[r2SCAN meta-GGA] InAl₃O₆ (space group R3, #146), neutral point defect V_In, 40-atom supercell: cell spin magnetic moment = 3 μ_B, largest local spin magnetic moment μ_spin = 0.603 μ_B
[Stillinger-Weber (force field)] Zn₂Cd₂SSeTe₂ (space group Pm, #6): aggregate shear-wave velocity VS = 2.251 km/s, elastic-constant Debye temperature TD = 248.8 K
[r2SCAN meta-GGA] Cs₂ReCl₆ (cesium hexachlororhenate) (space group Fm-3m, #225), point defect W_Re, 1/4 substitution: length of lattice vector a = 10.35 angstrom, avg. dopant–NN distance (6 neighbors) = 2.392 angstrom, per-atom volume change ΔV/V0 = -0.005 %
[DFT-LDA] ZrTiSe₄ (space group P2/m, #10), nanosheet, 4L: work function Φ = 5.64 eV
[GGA-PBEsol] alpha-zirconium monosilicide(100) surface, 13.9 Å thick: work function Φ = 2.67 eV
[GGA-PBEsol] CdO (cadmium oxide) (space group P4₂/mnm, #136), (100) surface, 6.1 Å thick: surface energy γ = 0.53 J/m² [experimental value: CdO (Fm-3m): mean surface energy = 0.5 J/m² (rough surface enthalpy from heat of dissolution of powder, heat of solution calorimetry)]
[HSE06@PBE] wurtzite cadmium telluride: calculated minimum direct energy gap = 1.277 eV [experimental value: CdTe (P63mc): band gap = 1.47 eV (film, UV-Vis absorption)]
[MACE-MPA-0+D3(BJ) (machine-learned potential)] Mg2CdZn3Te6 (space group P3m1), neutral Mg vacancy (site 1 of 2), 36-atom cell, from the pure elements: formation energy = 2.91 eV